1. CsBe4As3 (cesium beryllium arsenide) (space group P4/mmm, #123), -3% uniaxial strain along [001]: B3PW91 calculated bandgap 1.67 eV
2. Sn4H8N2S2 (space group C2/c, #15): HSE06 hybrid DFT calculated bandgap 2.52 eV
3. Na2MnF6 (sodium manganese fluoride) (space group P-31m, #162), spins alternating (0001) planes: TM calculated bandgap 2.96 eV
4. C16H4Br4N4 (space group P-1, #2): r2SCAN+D3(BJ)-ATM calculated bandgap 1.63 eV
5. CsFeO2 (cesium iron oxide) (space group Fd-3m, #227): HSE06 hybrid DFT (remark: not the ground state) calculated bandgap 2.75 eV
6. manganese(III) oxide (Mn2O3) (space group R-3, #148), -2% biaxial strain in the (0001) plane: SCAN+rVV10 calculated bandgap 0.00 eV [lab value: unstrained Mn2O3 (ζ, perovskite, P-1): band gap = 0.45 eV (direct)]
7. intermetallic FeMn2PtNi4 (space group Pmmm, #47): PBEsol+DMFT (remark: not the ground state) calculated bandgap 0.00 eV
8. ordered MnSe0.5Te0.5 (space group Cm, #8): revTPSS calculated bandgap 1.29 eV [lab value: MnSe0.5Te0.5 (alloy, P63mc): band gap = 2.7 eV (film, UV-visible optical transmission)]
9. Au6Pd2Sn3Sb (gold palladium tin antimonide) (space group Pmm2, #25), on the lattice of Ni6Pd2Sn3Sb: HSE06 hybrid DFT calculated bandgap 0.00 eV
10. C5H5Br5 (space group P21/c, #14): HSE06+D3(BJ) calculated bandgap 4.93 eV
11. HfSi2O6 (space group C222), at 20 GPa: GGA-PBEsol calculated bandgap 2.02 eV
12. HgMg3Se3Te (space group P3m1, #156): DFT-LDA calculated bandgap 0.25 eV
13. intermetallic TaW6Mo (space group P4/mmm, #123): r2SCAN+rVV10 calculated bandgap 0.00 eV
14. Hf3PtSe8 (hafnium platinum selenide) (space group P1, #1), -3% biaxial strain in the (001) plane, other dimensions held: rev-vdW-DF2 calculated bandgap 0.00 eV
15. Pt6Al8Si (space group R-3), on the lattice of Pt6Ga8Si: HSE06 hybrid DFT calculated bandgap 0.00 eV
16. Co2HfSi2 (cobalt hafnium silicide) (space group I4/mmm, #139), +3% uniaxial strain along [110], other dimensions held: MVS calculated bandgap 0.00 eV
17. lanthanum yttrium oxide (LaYO3) (space group Imma, #74), +2% biaxial strain in the (100) plane, other dimensions held: HSE06 hybrid DFT calculated bandgap 4.96 eV
18. Rb4Te3Se (space group Pm), -3% biaxial strain in the (001) plane: M08-HX calculated bandgap 3.74 eV
19. CuHgAlSe3 (space group Cm): HSE06 hybrid DFT calculated bandgap 0.93 eV
20. BaSe2Mo2O11 (space group Cmc21, #36): WC calculated bandgap 2.44 eV
21. Ag2InGaGeO6 (space group C2, #5): r2SCAN meta-GGA calculated bandgap 1.16 eV
22. Ba2FePtO6 (barium iron platinum oxide) (space group Fm-3m, #225), +0.8% biaxial strain in the (110) plane: HSE06 hybrid DFT calculated bandgap 0.00 eV
23. AgSc4AlSe8 (silver scandium aluminum selenide) (space group P-42m, #111), +1.2% uniaxial strain along [100]: GGA-PBEsol calculated bandgap 1.60 eV
24. ordered Zr0.5Ti0.5O2 (space group P-421m, #113), +2% uniaxial strain along [001], other dimensions held: GGA-PBEsol calculated bandgap 2.24 eV [lab value: unstrained Zr0.5Ti0.5O2 (alloy, Pbcn): band gap = 3.65 eV (diffuse reflectance at room temperature)]